ordered Sn0.125Si0.875C (Cm) by optB88-vdW -> hole effective mass m_h* harmonically averaged over directions 0.717 m0
GaY2N3 (P3m1) by r2SCAN+rVV10 -> hole effective mass m_h* harmonically averaged over directions 2.304 m0
ordered Zr0.25Hf0.75O2 (P2/m) by r2SCAN (remark: without LO-TO splitting) -> ω_max(Γ) 796 1/cm
CuAlCl2Br2 (Cm), uniaxial strain ∥ [010]: +2%, transverse dimensions constant by PBE+D3(BJ) -> strain energy per atom 1.855 meV/atom, uniaxial tensile stress (negative in compression) 1.347 GPa
zinc-blende Si0.5Ge0.5 by PBEsol+SOC -> calculated E_g 0.4 eV [observed: Si0.5Ge0.5 (alloy, amorphous): optical gap 1.43 eV (film, hydrogenated a-Si,Ge:H, about 50 at.% Ge, magnetron sputtered, Tauc plot)]
tin(IV) sulfide (SnS2), freestanding sheet, in-plane strain: +3%, biaxial by r2SCAN -> strain energy per atom 19.02 meV/atom, avg. in-plane σ_2D (tension > 0) 2.589 N/m
cubic cesium tin tribromide (Pm-3m), uniaxial strain ∥ [110]: +2%, transverse dimensions constant by WC -> electron band mass 0.14 m0
bismuth disulfide (BiS2) (Pa-3) by r2SCAN+D4 -> total energy with respect to the C2/m structure 333.2 meV/atom
iron(II) chloride (FeCl2) (P42/mnm), -0.8% (001) biaxial strain by PBE (remark: not the ground state) -> calculated E_g 0.0 eV
vacancy-ordered double perovskite Cs2PtCl6 (Fm-3m), +1.5% biaxial strain in the (001) plane by GW (G0W0@PBE) -> calculated E_g 4.4 eV [observed: unstrained Cs2PtCl6 (Fm-3m): optical gap 2.16 eV (powder)]
Ni2B2O5 (P-1) by PBE+U -> E_form -2.1 eV/atom
2H-niobium(IV) selenide by optB88-vdW -> electronic density of states near the Fermi level (within about 0.2 eV) 0.919 states/eV per atom